BN, freestanding sheet by GLLB-SC → calculated smallest direct gap 7.925 eV
Pb3CdS4 (Pmmm), +1% biaxial strain in the (001) plane by PW91 → calculated smallest direct gap 0.297 eV
TiPbO₃ (No. 160) by B3LYP → calculated smallest direct gap 3.785 eV
AlVO4 (I-4m2), -0.5% biaxial strain in the (100) plane by DFT (PBEsol) → calculated smallest direct gap 0.728 eV
Na₄BrCl₃ (No. 221), (001) plane strained biaxially by +4.5% by HSE06@PBE → calculated smallest direct gap 5.852 eV
HgPbSSe (No. 156) by DFT (PBEsol) → calculated smallest direct gap 0.506 eV
BaCd2P2 (P-3m1), +1.6% biaxial strain in the (0001) plane, other dimensions held by DFT (PBEsol) → calculated smallest direct gap 0.433 eV; vs expt.: unstrained BaCd2P2 (P-3m1): band gap 1.46 eV (powder, photoluminescence)
Na₂CO₃ (No. 12), (010) plane strained biaxially by -1% by DFT (PBE) → calculated smallest direct gap 4.014 eV
tetragonal scheelite NaO₄I, (001) plane strained biaxially by +3% by GLLB-SC → calculated smallest direct gap 4.651 eV
AgKBrI (No. 160), at 0.5 GPa by HSE06@PBE → calculated smallest direct gap 3.346 eV
Ba2TiZrO6 (P4/mmm), at 6 GPa by HSE03 → calculated smallest direct gap 3.184 eV
NbLa₃O₇ (No. 63), +2.4% [100] uniaxial strain, lateral dimensions fixed by HSE06@PBE → calculated smallest direct gap 4.896 eV
BiScO₂Te (No. 107), -3% (110) biaxial strain, out-of-plane dimension fixed by PW91 → calculated smallest direct gap 1.809 eV
ZnMgO₂ (No. 115), applied [100]–[001] shear of +4.5% by HSE06@PBE → calculated smallest direct gap 3.530 eV; vs expt.: ZnMgO2 (alloy, P63mc): band gap 4.5 eV (film)
W₄S₅Se₃ (No. 156), (0001) plane strained biaxially by -1% by PBE0 → calculated smallest direct gap 2.881 eV
ZnMg₂O₃ (No. 164) by BLYP → calculated smallest direct gap 2.434 eV